Computed values

Al3As2Sb (Cm) by SevenNet-0 (machine-learned potential) → Debye temperature (elastic) 291.0 K
LaTi3Si4 (Pm), (010) in-plane biaxial strain of -3.6% by r2SCAN meta-GGA → longest Si bond length in the first coordination shell 3.098 angstrom, (010) out-of-plane strain 2.779 %
Ba3PbO (Pm-3m), with the lattice vectors of Sr3PbO by GGA-PBEsol → electronic density of states near the Fermi level (within about 0.2 eV) 0.229 states/eV per atom, Voigt–Reuss–Hill shear modulus 38.79 GPa, VRH-averaged elastic modulus E 100.5 GPa, second-order elastic constant C11 149.0 GPa, second-order elastic constant C12 48.00 GPa, second-order elastic constant C44 32.48 GPa
cubic perovskite CaSnO3 (Pm-3m) by GGA-PBE → Voigt–Reuss–Hill shear modulus 82.86 GPa, VRH-averaged elastic modulus E 209.6 GPa, second-order elastic constant C11 291.6 GPa, second-order elastic constant C12 76.70 GPa, second-order elastic constant C44 69.58 GPa; vs experiment: CaSnO3 (Pnma): shear modulus 88 GPa (powder, ultrasonic interferometry)
BaMnSb2 (I4/mmm) by r2SCAN meta-GGA → average volume per atom 31 A^3/atom; vs experiment: volume 31.22 Å³/atom (diffraction)
Cs2Pb2Cl5Br (Cmmm), +3% shear deformation between [010] and [100] by PBE0@PBE → calculated band gap 3.2 eV
Sn3SSe2 (P-3m1), P = 3 GPa by MACE-MPA-0 (machine-learned potential) → wavenumber of the lowest-lying optical phonon at the Brillouin zone centre (negative if imaginary) 61.94 cm⁻¹
wurtzite BeO, (0001) in-plane biaxial strain of -0.5% by GGA-PBEsol → static relative permittivity 7; vs experiment: unstrained BeO (P63mc): static permittivity 6.5 (ceramic, at 1 MHz)
Sn3Si (P3m1), -3% biaxial strain in the (0001) plane by PBE+D3 → strain energy 18.39 meV/atom, average in-plane normal stress (+ tensile, − compressive) -2.869 GPa
Pd (Fm-3m) by GGA-PBEsol → second-order elastic constant C44 77.61 GPa, Poisson's ratio from the Hill-averaged bulk and shear moduli 0.382, isotropic aggregate V_P 4.782 km/s, v_t (polycrystal) 2.091 km/s, Debye temperature (elastic) 287.8 K; vs experiment: C44 71.2 GPa (0 K, low-temperature limit), Poisson's ratio 0.39 (fcc, 298 K, annealed), longitudinal speed of sound 4.68 km/s, transverse speed of sound 1900 m/s (fcc), Debye temperature 274 K (fcc)
Rh by GGA-PBEsol → second-order elastic constant C44 213.1 GPa, Poisson's ratio from the Hill-averaged bulk and shear moduli 0.253, isotropic aggregate V_P 6.476 km/s, v_t (polycrystal) 3.726 km/s, Debye temperature (elastic) 517.4 K; vs experiment: C44 184 GPa (single crystal), Poisson's ratio 0.27, longitudinal speed of sound 6190 m/s (fcc, 293 K), transverse speed of sound 3470 m/s, Debye temperature 480 K (low-temperature value)
NbCoCu (Imma) by PET-OMat-S (machine-learned potential) → average volume per atom 13 A^3/atom
VHfTaSe6 (P3m1), (0001) in-plane biaxial strain of -1.5% by PBE+D3(BJ) → calculated band gap 0.0 eV
Ru2Co2CuAl3 (P2/m), +3% biaxial strain in the (001) plane by SevenNet-0 (machine-learned potential) → strain energy 14.34 meV/atom, average in-plane normal stress (+ tensile, − compressive) 6.114 GPa
MoSeTe, 2D slab by LAK (remark: doubtful) → CBM depth below vacuum 4.4 eV
L12 HfIr3 by optB88-vdW → electronic density of states near the Fermi level (within about 0.2 eV) 0.722 states/eV per atom, ⟨v_F⟩ 4.849 10⁵ m/s, Voigt–Reuss–Hill shear modulus 152.3 GPa, VRH-averaged elastic modulus E 387.1 GPa, second-order elastic constant C11 415.1 GPa, second-order elastic constant C12 214.6 GPa
GaAlPSb (R3m) by PET-OMat-S (machine-learned potential) → E_form -0.3 eV atom⁻¹
Sr3Ti2PbO9 (P4/mmm) by SevenNet-l3i5 (machine-learned potential) → E_form -2.6 eV atom⁻¹
ordered ZnSe0.5Te0.5 (P3m1) by GGA-PBE → lattice constant a 4.212 angstrom, c lattice constant 6.915 angstrom, density 5.273 g/cm^3, average nearest-neighbor distance 2.536 angstrom
Hf3N2O3 (Cmcm), +2.25% uniaxial strain along [001] by HSE06@PBE → calculated band gap 4.7 eV
WTi2ReS8 (P3m1) by rev-vdW-DF2 (remark: doubtful) → electronic density of states near the Fermi level (within about 0.4 eV) 0.343 states/eV per atom, spin polarization near the Fermi level 11.26 %
Sr2RuTiO6 (P4/mmm), -0.8% biaxial strain in the (001) plane by MACE-MPA-0 (machine-learned potential) → strain energy 1.417 meV/atom, average in-plane normal stress (+ tensile, − compressive) -2.332 GPa
quartz (SiO2) (P3221), (0001) in-plane biaxial strain of +2.4% by GGA-PBE → lattice constant a 5.150 angstrom, c lattice constant 5.499 angstrom, density 2.370 g/cm^3, average nearest-neighbor distance 1.626 angstrom, minimum first-shell distance around Si 1.626 angstrom, longest Si bond length in the first coordination shell 1.627 angstrom; vs experiment: unstrained SiO2 (P3121): a = 4.917, c = 5.407 Å (diffraction); unstrained SiO2 (β-quartz (low-temperature, trigonal), P3121): density 2.65 g/cm³ (298 K)
TiTaAl2 (Pmmm), P = 3 GPa by AM05 → electronic density of states near the Fermi level (within about 0.2 eV) 0.641 states/eV per atom